Computed values

## ScLiAlSn (Pmmm), on the lattice of ScAgAlSn
revTPSS results
theoretical bandgap: 0.0 eV

## Rb2K2AuBr2Cl (P2/m)
DD-RSH-CAM results
theoretical bandgap: 5.0 eV

## BaAgAlF6 (P312), at 3 GPa
HSEsol results
theoretical bandgap: 4.9 eV

## LiZrPdGa (P-43m), on the lattice of LiZrPdAl
AM05 results
theoretical bandgap: 0.0 eV

## Li2ZnGeS4 (C2)
TPSSh results
theoretical bandgap: 3.7 eV
expt.: Li2ZnGeS4 (α, orthorhombic): band gap 4.07 eV

## Ru2As3P (Pm), -2.4% biaxial strain in the (001) plane
TASK results
theoretical bandgap: 0.4 eV

## Na2SiMoN4 (I-4)
r2SCAN results
theoretical bandgap: 2.6 eV

## L10 PtMn, +3% biaxial strain in the (100) plane, other dimensions held
PBEsol results
theoretical bandgap: 0.0 eV
expt.: unstrained PtMn (P4/mmm): band gap 0 eV (metallic, no gap)

## CsBe4As3 (P4/mmm)
PBE0-1/3 results
theoretical bandgap: 2.2 eV

## rock-salt YN (Fm-3m), -1.6% biaxial strain in the (110) plane
GW (G0W0 from r2SCAN) results
theoretical bandgap: 0.7 eV
expt.: unstrained YN (Fm-3m): band gap 1.5 eV

## Na2SeS (P63mc), -0.8% biaxial strain in the (10-10) plane
GW (G0W0 from r2SCAN) results
theoretical bandgap: 2.8 eV

## RbInI4O12 (C2)
PBEsol+D3(BJ) results
theoretical bandgap: 3.2 eV

## NiPtSn8 (C222)
LAK results
theoretical bandgap: 0.0 eV

## CO2 (carbon dioxide) (Pbcn), at 3 GPa
HSE06+D3 results
theoretical bandgap: 8.5 eV

## SeTe (C2/m)
LDA results
theoretical bandgap: 0.0 eV
expt.: Se0.5Te0.5 (alloy, P3121): optical gap 0.75 eV (approximate, nominal composition, optical absorption)

## Ba2Mo2NO5 (P4/mmm)
HSE06 results
theoretical bandgap: 0.0 eV

## Ag3Pd5 (Imm2)
vdW-DF3-opt2 results
theoretical bandgap: 0.0 eV

## PbBeSTe (I-4m2)
HSE06 results
theoretical bandgap: 1.2 eV

## SrCaCu2O4 (I4/mmm)
LDA results
theoretical bandgap: 0.0 eV

## Sr2Ni4GeP3 (Amm2)
vdW-DF-C09 results
theoretical bandgap: 0.0 eV

## Cd3Hg2SSe4 (R3m)
SCAN results
theoretical bandgap: 0.0 eV

## PdNi2B (Cmcm), -1% biaxial strain in the (001) plane
r2SCAN results
theoretical bandgap: 0.0 eV

## MoTi2SSe5 (P3m1)
HSE06 results
theoretical bandgap: 0.0 eV

## C7H6N4S (P-1), at 1.5 GPa
HSE06+D3(BJ) results
theoretical bandgap: 2.7 eV

## Ni2SbPO8 (Imm2)
HSE06 results
remark: doubtful
theoretical bandgap: 1.3 eV

## ZrTa6Nb2 (P-3m1)
PBEsol results
theoretical bandgap: 0.0 eV

## Y4Ir7Pb6 (Im-3m)
LDA results
theoretical bandgap: 0.0 eV

## BaNiTe2O8 (R-3), spins 120° spiral
PBEsol0 results
theoretical bandgap: 3.1 eV

## MgZn2O3 (P-3m1)
DD-r2SCANH results
theoretical bandgap: 4.2 eV
expt.: MgZn2O3 (alloy, P63mc): band gap 3.99 eV (film, optical transmission)

## hcp nickel
PBEsol+DMFT results
theoretical bandgap: 0.0 eV
expt.: Ni (Fm-3m): band gap 0 eV (a metal, no gap)

## Ti2AuNiCu2In2 (P-4m2)
AM05 results
theoretical bandgap: 0.0 eV

## Rh3Zn2Sb (P-3m1)
HSE12s results
theoretical bandgap: 0.0 eV